At the PBEsol level, In2GaAl2N5 (space group R3m) shows an atomic volume of 12.6 Å³ per atom.

According to PBE, CdZnS2 (space group P-4m2) (P222 order) has an atomic volume of 23.0 Å³ per atom.

At the PBEsol level, F3 La2 N3 Y2 (space group Pm, #6) shows an atomic volume of 15.8 Å³ per atom.

According to PBEsol, Cr1 Ni1 Se2 (space group P-3m1, #164) (-0.8% uniaxial strain along [1-100]) has an atomic volume of 15.5 Å³ per atom.

According to PET-MAD-S 1.6 (machine-learned potential), Al2 In1 O6 Sc1 (space group P-3m1, #164) (at 3 GPa) has an atomic volume of 10.5 Å³ per atom.

According to Stillinger-Weber (force field), ordered Hg₀.₅Cd₀.₅Se₀.₅Te₀.₅ (space group Pmm2, #25) has an atomic volume of 30.8 Å³ per atom.

At the MACE-MPA-0 (machine-learned potential) level, I4 Ta1 (space group P4/mcc, #124) shows an atomic volume of 45.5 Å³ per atom.

At the PBEsol+D3 level, CdS (space group P63/mmc) (+2% biaxial strain in the (11-20) plane) shows an atomic volume of 20.1 Å³ per atom. Experimentally, unstrained CdS (F-43m) has a volume of 24.81 Å³/atom (diffraction).

According to revPBE+D3(BJ), ordered Mg₀.₇₅Zn₀.₂₅O (space group P4/mmm, #123) has an atomic volume of 9.6 Å³ per atom.

At the PBE level, Ga1 Si1 (space group I-4m2, #119) shows an atomic volume of 17.4 Å³ per atom.

At the r²SCAN level, Ta5NbC6 (space group C2/m) shows an atomic volume of 11.2 Å³ per atom.

At the EAM (force field) level, CoCu (space group P-6m2) shows an atomic volume of 11.5 Å³ per atom.

At the PBE+U level, Pb2CoGe2O7 (space group P-421m) shows an atomic volume of 15.9 Å³ per atom.

At the PET-OMat-S (machine-learned potential) level, NaAgO2 (space group C2/m) shows an atomic volume of 13.7 Å³ per atom.

At the PBEsol level, ordered Sn₀.₅Ge₀.₅Se (space group P4/mmm, #123) shows an atomic volume of 24.0 Å³ per atom.

At the CHGNet 0.3.0+D3(BJ) (machine-learned potential) level, zinc-blende GaSb (space group F-43m) shows an atomic volume of 28.3 Å³ per atom.

According to r²SCAN, B1 Ga1 N2 (space group P3m1, #156) (-0.8% biaxial strain in the (0001) plane) has an atomic volume of 8.5 Å³ per atom.

According to SevenNet-l3i5 (machine-learned potential), Y2ScAlO6 (space group P-6m2) (at 3 GPa) has an atomic volume of 12.8 Å³ per atom.

At the PBEsol level, ordered Si₀.₅Sn₀.₅ (space group R3m, #160) (-0.5% biaxial strain in the (0001) plane) shows an atomic volume of 26.6 Å³ per atom.

According to PET-OMat-S (machine-learned potential), TiV3O8 (space group Pmmm) has an atomic volume of 10.4 Å³ per atom.

At the SevenNet-0 (machine-learned potential) level, ordered PbZr₀.₅Ti₀.₅O₃ (space group I4mm, #107) shows an atomic volume of 14.2 Å³ per atom.

According to GFN1-xTB (tight binding), C3 Hf1 N3 Ti5 (space group Cm, #8) (+3.6% biaxial strain in the (100) plane) has an atomic volume of 10.3 Å³ per atom.

According to LDA, PdWS2Se2 (space group P2/m) has an atomic volume of 18.7 Å³ per atom.

According to r²SCAN, ZrTaSiN (space group R3m) has an atomic volume of 14.7 Å³ per atom.